Task: estimate the PBEsol result for an aluminum atom occupying an iron lattice site (next to 6 Fe and 5 Ge) in Fe3Ge2 (P-6m2) (5.56% Al).
Answer: cell length a 3.949 Å, lattice parameter c 4.848 Å, average bond length at the dopant site (11 nearest neighbors) 2.492 Å and relative change in volume per atom 0.823 %

Q: What does PBEsol give for BiSb3 (R3m)?
A: The cell length a is 4.369 Å and the lattice parameter c is 22.60 Å.

Task: estimate the PBE result for ScS (R-3m) (under +3% of biaxial strain in the (111) plane).
Answer: cell length a 3.803 Å and lattice parameter c 8.752 Å

Q: What does PBE give for Al4TaTi (Amm2)?
A: The cell length a is 3.784 Å, the b lattice parameter is 3.937 Å, the lattice parameter c is 13.15 Å, the theoretical density is 5.707 g/cc, the average nearest-neighbour interatomic distance is 2.732 Å and the minimum nearest-neighbour distance is 2.731 Å.

Task: estimate the PBE result for gamma-CuTi.
Answer: cell length a 3.123 Å, lattice parameter c 5.926 Å, theoretical density 6.403 g/cc, average nearest-neighbour interatomic distance 2.606 Å and minimum nearest-neighbour distance 2.567 Å
In the lab, it shows a = 3.108, c = 5.887 Å (γ, tetragonal). In the lab, CuTi (amorphous) shows a density of 6.25 g/cm³.

Q: What does PBE give for Pt3V (Pm-3m)?
A: The cell length a is 3.914 Å.
Experiment gives it a = 3.87 Å (diffraction).

Task: estimate the PBEsol result for ZrHfSr2O6 (I4/m).
Answer: cell length a 5.726 Å, lattice parameter c 8.291 Å, theoretical density 6.609 g/cc, average nearest-neighbour interatomic distance 2.173 Å and minimum nearest-neighbour distance 2.063 Å

Task: estimate the PBEsol result for N substituting for O (site 2 of 3) in θ-Al2O3 (C2/m) (8.33% N).
Answer: cell length a 11.98 Å, b lattice parameter 2.939 Å, lattice parameter c 5.594 Å, average bond length at the dopant site (3 nearest neighbors) 1.848 Å and relative change in volume per atom 1.363 %

Q: What does PBEsol give for Sb substituting for Se (site 1 of 3) in Al2Se3 (Cc) (16.7% Sb)?
A: The cell length a is 11.94 Å, the b lattice parameter is 6.803 Å, the lattice parameter c is 7.083 Å, the average bond length at the dopant site (2 nearest neighbors) is 2.591 Å and the relative change in volume per atom is 2.055 %.

Task: estimate the PBEsol result for SnTiCd2O6 (R3).
Answer: cell length a 5.373 Å, lattice parameter c 14.84 Å, theoretical density 6.546 g/cc, average nearest-neighbour interatomic distance 2.021 Å and average distance from Cd to its 6 nearest neighbors 2.324 Å

Q: What does LDA give for MoB (I41/amd)?
A: The cell length a is 3.085 Å, the lattice parameter c is 16.80 Å, the theoretical density is 8.870 g/cc, the average nearest-neighbour interatomic distance is 2.069 Å and the minimum nearest-neighbour distance is 1.847 Å.
Measurements on it find a = 3.11, c = 16.97 Å (α, MoB type) and a density of 8.65 g/cm³ (α).

Task: estimate the r2SCAN result for Al5GaP3As3 (P3m1).
Answer: cell length a 3.942 Å and lattice parameter c 19.32 Å

Task: estimate the LDA result for HgCsSbSe3 (Cmc21).
Answer: cell length a 4.219 Å, b lattice parameter 15.24 Å, lattice parameter c 11.10 Å, theoretical density 6.439 g/cc, average nearest-neighbour interatomic distance 2.776 Å and average distance from Se to its 3 nearest neighbors 2.764 Å

Task: estimate the r2SCAN+rVV10 result for an indium atom occupying a germanium lattice site in SnGeSTe (R3m) (1 in 7).
Answer: cell length a 4.150 Å, lattice parameter c 21.10 Å, average bond length at the dopant site (6 nearest neighbors) 2.937 Å and relative change in volume per atom 0.507 %

Q: What does PBE give for TiSiC2 (R3m)?
A: The cell length a is 3.192 Å and the lattice parameter c is 16.11 Å.

Q: What does PBE give for ordered W0.75Mo0.25O3 (P4mm)?
A: The cell length a is 5.348 Å and the lattice parameter c is 8.047 Å.